First-principles data

Ag3CrO4Cl in P4/nmm
functional: r²SCAN
average volume per atom: 15.8 Å³ per atom
expt.: volume 16.10 Å³/atom (293 K, diffraction)

K2PuTa2O7 in I4/mmm
functional: r²SCAN+U
average volume per atom: 14.4 Å³ per atom

C18H24O2 in P-1
functional: r²SCAN+rVV10
average volume per atom: 8.0 Å³ per atom
expt.: volume 8.66 Å³/atom (233 K, diffraction)

Lu2Pd2O7 in Fd-3m
functional: r²SCAN
average volume per atom: 11.5 Å³ per atom

Ba5As2O2 in Fmmm
functional: r²SCAN+rVV10
average volume per atom: 31.9 Å³ per atom

BaYPd2Al4 in Amm2
functional: r²SCAN
average volume per atom: 21.8 Å³ per atom

Y2MnCoGe2C in Cm
functional: r²SCAN
average volume per atom: 16.6 Å³ per atom

La4Pt7 in C222
functional: r²SCAN
average volume per atom: 22.5 Å³ per atom

LiVO2Cl2 in P2_1
functional: r²SCAN
average volume per atom: 16.3 Å³ per atom

BiClF2 in Cmcm
functional: r²SCAN+rVV10
average volume per atom: 17.0 Å³ per atom

Cu2PtBr5 in P1
functional: r²SCAN+rVV10
average volume per atom: 24.9 Å³ per atom

Cs2MnP2O7 in Pnma
functional: r²SCAN+U
average volume per atom: 18.2 Å³ per atom

Na4NiPoO6 in P-1
functional: r²SCAN+U
average volume per atom: 11.9 Å³ per atom

AuAsO3 in C2/m
functional: r²SCAN
average volume per atom: 12.8 Å³ per atom

Y4Pt5Cu in C2/m
functional: r²SCAN
average volume per atom: 20.2 Å³ per atom

NaLi5F6 in C2/m
functional: r²SCAN
average volume per atom: 8.7 Å³ per atom

TmCdInCl6 in P-31c
functional: r²SCAN+rVV10
average volume per atom: 29.6 Å³ per atom

Zr2CrPd in P4/mmm
functional: r²SCAN
average volume per atom: 18.1 Å³ per atom

CoNiGe in Pnma
functional: r²SCAN
average volume per atom: 11.5 Å³ per atom

LiTlMn2Cl6 in C2/c
functional: r²SCAN+U+rVV10
average volume per atom: 27.3 Å³ per atom

inverse Heusler TiFe2Co
functional: r²SCAN
average volume per atom: 12.3 Å³ per atom

Mn3O4(OH)2 in C2/m
functional: r²SCAN+U
average volume per atom: 9.0 Å³ per atom

TiTa2Mn in P4/mmm
functional: r²SCAN
average volume per atom: 15.8 Å³ per atom

Ra2PaAmO6 in Fm-3m
functional: r²SCAN
average volume per atom: 18.2 Å³ per atom